{"formula": "trifluorosulfonium tetrafluoroborate ((SF₃)(BF₄))", "sg": "R3, No. 146", "xc": "a learned potential, harmonic, on a structure that the potential relaxed and DFT didn't", "lowest optical phonon at Γ (negative if imaginary) by a learned potential [cm⁻¹]": 63, "highest phonon at Γ without the LO shift by a learned potential [cm⁻¹]": 1182, "lowest phonon among the waves that double the cell (negative if imaginary) by a learned potential [cm⁻¹]": 15, "most imaginary phonon (negative, or 0 if there is none) by a learned potential [cm⁻¹]": 0, "top of the phonon spectrum by a learned potential [cm⁻¹]": 1238, "mean phonon frequency by a learned potential [cm⁻¹]": 436}
{"formula": "Ga₂GeTe₂", "sg": "R3m, No. 160", "case": "temperature: 600, bands: hse06, carriers: electrons, doping: 19", "xc": "strained cells' levels (r2SCAN, without spin-orbit coupling)", "electrons' deformation potential [eV]": 2.6}
{"formula": "rutile tin dioxide", "sg": "P4₂/mnm, No. 136", "case": "temperature: 300", "xc": "Boltzmann equation in PET-MAD, on a structure that the potential relaxed and DFT didn't", "mean lattice thermal conductivity at 300 K by the Boltzmann equation in a learned potential [W/(m K)]": 44.68, "lattice thermal conductivity in its best direction at 300 K by the Boltzmann equation in a learned potential [W/(m K)]": 59.20, "lattice thermal conductivity in its worst direction at 300 K by the Boltzmann equation in a learned potential [W/(m K)]": 37.42, "ratio of the best direction's lattice thermal conductivity to the worst's at 300 K by the Boltzmann equation in a learned potential": 1.58, "mean lattice thermal conductivity with one isotope of each element at 300 K by the Boltzmann equation in a learned potential [W/(m K)]": 47.35, "mean width of the phonons, as a share of their frequency, at 300 K by the Boltzmann equation in a learned potential [%]": 0.67, "expt.": "thermal conductivity = 30.3 W/(m K) (ceramic, 311 K, 98% SnO2, bulk density 6.62 g/cm3)"}
{"formula": "Zn₂InSbO₆", "sg": "R3, No. 146", "case": "temperature: 300, bands: hse06, carriers: electrons, doping: 19", "xc": "r2SCAN's bands fitted to HSE06's (with spin-orbit coupling)", "band gap of the bands used, in HSE06 with spin-orbit coupling [eV]": 3.11}
{"formula": "GeS2", "sg": "P42/nmc", "xc": "DD-RSH-CAM with spin-orbit coupling", "calculated band gap [eV]": 2.62, "expt.": "GeS2 (phase not stated): band gap = 3.4 eV"}
{"formula": "LiBe₂GaSe₄", "sg": "Pc, No. 7", "xc": "DD-RSH-CAM with spin-orbit coupling", "calculated band gap [eV]": 3.59}
{"formula": "Cu₂AuTaTe₄", "sg": "P4̄2m, No. 111", "xc": "r2SCANh", "volume [Å³ per atom]": 27.9}
{"formula": "(101̄0) B8 barium oxide surface", "xc": "DFT (r2SCAN)", "remark": "perhaps lowered by a distortion", "surface energy [J/m²]": 0.58}
{"formula": "sodium iodide (NaI)", "sg": "P6₃/mmc, No. 194", "xc": "DFT (r2SCAN)", "highest vibration at Γ, without the longitudinal shift [cm⁻¹]": 190, "share of the strongest infrared line in the strength of all [%]": 65, "strength of the strongest infrared line [km/mol per formula unit]": 134, "strength per volume of all the infrared lines [km/mol per Å³]": 3.03, "frequency of the strongest infrared line [cm⁻¹]": 117, "expt.": "NaI (Fm-3m): highest zone-centre phonon = 115 cm⁻¹ (film, far-infrared transmission)"}
{"formula": "Zn2GeAs2I2", "sg": "P-4m2", "case": "temperature: 600, bands: hse06, carriers: electrons, doping: 19", "xc": "strained cells' stresses (r2SCAN+rVV10)", "longitudinal modulus, as AMSET was given it [GPa]": 53}
{"formula": "Ti₄Nb₅Re", "sg": "P4/m, No. 83", "xc": "r2SCAN with the coupling to phonons", "Sommerfeld coefficient γ in r2SCAN [mJ/(mol K²)]": 60.82}
{"formula": "GaAlP2", "sg": "I-42d", "xc": "DFT (r2SCAN)", "density [g/cm³]": 3.23, "energy above competing phases [meV/atom]": 3, "cohesive energy [eV/atom]": 3.94}
{"formula": "K6NaAlGeO7", "sg": "P213", "xc": "hybrid DFT (HSE06)", "formation energy [eV per atom]": -1.75}
{"formula": "Ge₂TeCl₃", "sg": "P3m1, No. 156", "xc": "r2SCAN+rVV10", "formation energy [eV per atom]": -0.59}
{"formula": "ScTi(BO₃)₂", "sg": "P2₁/c, No. 14", "case": "temperature: 300, grain: 20", "xc": "Boltzmann equation in r2SCAN", "mean width of the phonons, as a share of their frequency, at 300 K by the Boltzmann equation in r2SCAN [%]": 0.94, "share of the lattice thermal conductivity that is tunnelling between modes at 300 K by the Boltzmann equation in r2SCAN [%]": 3.62}
{"formula": "Pt₄SnS₆", "sg": "R3̄m, No. 166", "xc": "r2SCAN+rVV10", "density [g/cm³]": 6.86, "energy above competing phases [meV/atom]": 172, "cohesive energy [eV/atom]": 4.58, "states at Fermi level [per eV per atom]": 0.12}
{"formula": "beta-lead dioxide", "xc": "DFT (r2SCAN)", "density [g/cm³]": 9.35, "energy above competing phases [meV/atom]": -38, "cohesive energy [eV/atom]": 3.76, "states at Fermi level [per eV per atom]": 0.05, "expt.": "density = 9.42 g/cm³ (plattnerite, natural mineral), cohesive energy = 970.7 kJ/mol, or 3.354 eV per atom (298 K)"}
{"formula": "CuPt-type InGaP₂", "xc": "DFT (r2SCAN)", "calculated band gap [eV]": 1.08, "expt.": "band gap = 1.85 eV (CuPt-ordered, 298 K, ordered alloy, smallest gap observed)"}
{"formula": "(111) half-Heusler TiNiSi surface", "case": "treated as non-magnetic", "xc": "DFT (r2SCAN)", "surface energy [J/m²]": 2.25}
{"formula": "(NH4)2SiF6", "sg": "Fm-3m", "xc": "hybrid DFT (HSE06)", "calculated least direct gap [eV]": 9.08}
{"formula": "(022̄1) Sr₂CaOs₉Pt₃Sb₃₆ surface", "sg": "P3̄, No. 147", "xc": "DFT (r2SCAN)", "surface energy [J/m²]": 0.98}
{"formula": "BeAlAsTe", "sg": "R3m", "case": "temperature: 300", "xc": "Boltzmann equation in r2SCAN", "mean lattice thermal conductivity in r2SCAN at 300 K [W/(m K)]": 55.4, "lattice thermal conductivity in its worst direction at 300 K by the Boltzmann equation in r2SCAN [W/(m K)]": 45.46, "ratio of the best direction's lattice thermal conductivity to the worst's at 300 K by the Boltzmann equation in r2SCAN": 1.33, "mean width of the phonons, as a share of their frequency, at 300 K by the Boltzmann equation in r2SCAN [%]": 0.32, "share of the lattice thermal conductivity that is tunnelling between modes at 300 K by the Boltzmann equation in r2SCAN [%]": 0.14}
{"formula": "LaGaO", "sg": "P4/nmm, No. 129", "xc": "DFT (r2SCAN)", "calculated band gap [eV]": 0.00}
{"formula": "CsHgScSe₃", "sg": "P3m1, No. 156", "case": "gap: HSE06, wavelength: 2000, thickness: 500", "xc": "DFT (r2SCAN)", "calculated Kane energy of the transition across the least direct gap [eV]": 3.21}
{"formula": "Cu3GeO4", "sg": "P2/m", "case": "temperature: 300", "xc": "DFT (r2SCAN)", "share of the heat-carrying phonons' scattering that is by four-phonon collisions at 300 K by the Boltzmann equation in r2SCAN [%]": 18.1, "free path beyond which half of the heat is carried at 300 K by the Boltzmann equation in r2SCAN [nm]": 21.9}
{"formula": "CuAlGe₂Si₄As₄", "sg": "C222, No. 21", "xc": "hybrid DFT (HSE06)", "magnetic moment [μB per atom]": 0.00}
{"formula": "hafnium titanate (HfTiO₄)", "sg": "I4₁/a, No. 88", "xc": "hybrid DFT (HSE06)", "calculated least direct gap [eV]": 5.12}
{"formula": "Tl₂AgICl₂", "sg": "Cmmm, No. 65", "xc": "DFT (r2SCAN)", "calculated least direct gap [eV]": 2.11}
{"formula": "(102) Li₂BeSnTe₄ surface", "sg": "I4̄2m, No. 121", "xc": "r2SCAN+rVV10", "surface energy [J/m²]": 0.48}
{"formula": "CoNi₄Zn₂Si₈", "sg": "R3̄m, No. 166", "case": "spin-orbit: if heavy", "xc": "linear response in r2SCAN", "electron-phonon coupling λ": 0.43}
{"formula": "(010) InGe₂P surface", "sg": "Pmn2₁, No. 31", "xc": "r2SCAN+rVV10", "ionization energy [eV]": 4.59}
{"formula": "YNi₄B", "sg": "P6/mmm, No. 191", "xc": "DFT-PBEsol", "shear modulus [GPa]": 86, "Young's modulus [GPa]": 223}